{"formula": "orthorhombic NaV3NbO9 (sodium vanadium niobium oxide)", "sg": "Pmn21", "xc": "PBE+U", "magnetic moment [μ_B/atom]": 0.21}
{"formula": "trigonal intermetallic RhAl2Ni", "sg": "P3m1", "xc": "PBE", "volume per atom [Å³ per atom]": 13.9}
{"formula": "orthorhombic ordered Sr0.5Ca0.5TiO3", "sg": "Cmcm", "xc": "PBEsol", "volume per atom [Å³ per atom]": 11.5}
{"formula": "rhombohedral ZrTa4C5 (zirconium tantalum carbide)", "sg": "R-3m", "case": "+2.4% uniaxial deformation along [0001]", "xc": "PBEsol", "volume per atom [Å³ per atom]": 11.4}
{"formula": "orthorhombic ordered Sr0.5Ca1.5ZnAs2", "sg": "Amm2", "xc": "PBE+D3(BJ)", "remark": "doubtful: the gap is so narrow that the bands may be inverted", "electron band mass [mₑ]": 0.61}
{"formula": "cubic Ba2RuNbO6 (barium ruthenium niobium oxide)", "sg": "Fm-3m", "xc": "PBE", "magnetic moment [μ_B/atom]": 0.10}
{"formula": "B2 ScPt", "sg": "Pm-3m", "xc": "optB86b-vdW", "volume per atom [Å³ per atom]": 17.6, "experimental value": "volume = 17.45 Å³/atom (diffraction)"}
{"formula": "tetragonal PbSnTi2O6 (lead tin titanium oxide)", "sg": "P4/mmm", "xc": "MACE-MPA-0 (machine-learned potential)", "lowest optical phonon frequency at Γ (imaginary shown as negative) [cm^-1]": -182.6}
{"formula": "trigonal Hg1 Se1 Sn2 Te2", "sg": "P-3m1", "case": "under biaxial strain of -1% in the (0001) plane", "xc": "PBE", "out-of-plane strain ε_⊥ for the (0001) orientation [%]": 1.369}
{"formula": "cubic As4 Cu12 S13", "sg": "I-43m", "case": "under biaxial strain of +2% in the (001) plane", "xc": "PBE", "near-Fermi-level density of states (DOS, window half-width ≈ 0.4 eV) [states/eV per atom]": 0.338}
{"formula": "antifluorite Mg2Pb", "xc": "PBEsol", "near-Fermi-level density of states (DOS, window half-width ≈ 0.2 eV) [states/eV per atom]": 0.095}
{"formula": "trigonal Cl1 I2 K3", "sg": "P-3m1", "xc": "MACE-MPA-0 (machine-learned potential)", "bulk modulus B [GPa]": 13}
{"formula": "orthorhombic W2MoO9 (tungsten molybdenum oxide)", "sg": "Cmmm", "case": "sheared by +1.5% between the [001] and [010] axes", "xc": "PET-MAD-S 1.6 (machine-learned potential)", "strain energy [meV per atom]": 0.641, "shear stress τ [GPa]": 0.907}
{"formula": "wurtzite InAs", "sg": "P63mc", "xc": "PET-OMat-S+D3(BJ) (machine-learned potential)", "volume per atom [Å³ per atom]": 28.6, "experimental value": "InAs (F-43m): volume = 27.79 Å³/atom (diffraction)"}
{"formula": "hcp Ag", "case": "under biaxial strain of +3% in the (0001) plane", "xc": "PBEsol", "out-of-plane strain ε_⊥ for the (0001) orientation [%]": -2.292}
{"formula": "Al2TeSe", "sg": "P4/mmm", "xc": "PET-MAD-S 1.6 (machine-learned potential)", "lowest optical phonon frequency at Γ (imaginary shown as negative) [cm^-1]": -129.3}
{"formula": "hexagonal Hf3Bi2S3 (hafnium bismuth sulfide)", "sg": "P-62m", "xc": "PET-OMAD-S (machine-learned potential)", "G_VRH [GPa]": 41.24, "VRH Young's modulus [GPa]": 105.5, "second-order elastic constant C11 [GPa]": 166.4, "second-order elastic constant C12 [GPa]": 71.45, "second-order elastic constant C13 [GPa]": 46.45, "second-order elastic constant C33 [GPa]": 93.06}
{"formula": "trigonal Li1 O1 S1 Y1", "sg": "P3m1", "xc": "r2SCAN", "hole conductivity effective mass (directional harmonic mean) [mₑ]": 0.869}
{"formula": "bixbyite La2O3", "xc": "SevenNet-l3i5 (machine-learned potential)", "volume per atom [Å³ per atom]": 18.5, "experimental value": "volume = 18.62 Å³/atom (diffraction)"}
{"formula": "trigonal C2 Si1 W1", "sg": "P3m1", "case": "under biaxial strain of -1.2% in the (10-10) plane", "xc": "PBE", "unit-cell parameter c [Å]": 11.02, "volumetric mass density [g/cm3]": 8.492, "mean distance to the closest neighbouring atom [Å]": 1.933, "minimum first-shell distance around W [Å]": 1.999, "largest W–ligand distance in the first coordination shell [Å]": 2.103, "out-of-plane strain ε_⊥ for the (10-10) orientation [%]": 0.873}
{"formula": "orthorhombic intermetallic Li4Sc5Cr2", "sg": "Pbam", "xc": "PBE", "formation energy from the elements [eV per atom]": 0.30}
{"formula": "monoclinic intermetallic MnCoSn2", "sg": "P2/m", "xc": "MACE-MPA-0 (machine-learned potential)", "bulk modulus B [GPa]": 89}
{"formula": "rhombohedral LiAgTa2O6 (lithium silver tantalum oxide)", "sg": "R3", "xc": "r2SCAN", "electron band mass [mₑ]": 0.90}
{"formula": "orthorhombic InS (indium sulfide)", "sg": "Pnma", "xc": "PBEsol+D3(BJ)", "calculated bandgap [eV]": 0.00, "experimental value": "InS (Pnnm): band gap = 1.9 eV (single crystal, 300 K, optical measurements)"}
{"formula": "Co", "sg": "Fm-3m", "xc": "LAK", "near-Fermi-level density of states (DOS, window half-width ≈ 0.2 eV) [states/eV per atom]": 0.625, "average electron speed at the Fermi level [10⁵ m/s]": 5.365, "spin polarization ratio near the Fermi energy [%]": -60.95, "G_VRH [GPa]": 93.31, "VRH Young's modulus [GPa]": 239.5, "second-order elastic constant C11 [GPa]": 241.3, "experimental value": "Young's modulus = 199.7 GPa (β (fcc), 298 K), C11 = 225 GPa (298 K); Co (P63/mmc): shear modulus = 80 GPa (298 K)"}
{"formula": "tetragonal intermetallic OsCu3", "sg": "P4/mmm", "xc": "PBE", "volume per atom [Å³ per atom]": 12.7}
{"formula": "orthorhombic ordered ZrS1.5Te0.5", "sg": "Pmn21", "case": "-3% biaxial strain parallel to (010), zero out-of-plane strain", "xc": "rev-vdW-DF2", "near-Fermi-level density of states (DOS, window half-width ≈ 0.4 eV) [states/eV per atom]": 0.417, "strain energy [meV per atom]": 22.38, "avg. in-plane stress (+ = tension) [GPa]": -4.928}
{"formula": "cubic Hf1 La1 Li1 O6 Ti1", "sg": "F-43m", "case": "at p = 2.5 GPa", "xc": "PBE", "length of lattice vector a [Å]": 7.945, "volumetric mass density [g/cm3]": 6.200, "mean distance to the closest neighbouring atom [Å]": 2.121, "minimum first-shell distance around Ti [Å]": 1.936, "largest Ti–ligand distance in the first coordination shell [Å]": 1.936, "dilatation ΔV/V [%]": -1.368}
{"formula": "monoclinic PbWO5 (lead tungsten oxide)", "sg": "Pc", "xc": "HSE06@PBE", "calculated bandgap [eV]": 1.33}
{"formula": "tetragonal Ba3 Ca1 N2 O1", "sg": "P4/mmm", "xc": "PBE", "volume per atom [Å³ per atom]": 24.9}
{"formula": "cubic intermetallic Co2NiSn", "sg": "F-43m", "xc": "MACE-MPA-0 (machine-learned potential)", "lowest optical phonon frequency at Γ (imaginary shown as negative) [cm^-1]": 114.1}
{"formula": "rhombohedral I6 In1 Sb1", "sg": "R3", "case": "constrained to the BiSbI6 lattice", "xc": "PBE+D3(BJ)", "mean distance to the closest neighbouring atom [Å]": 2.965, "average of the 6 shortest interatomic distances from the In site [Å]": 2.956}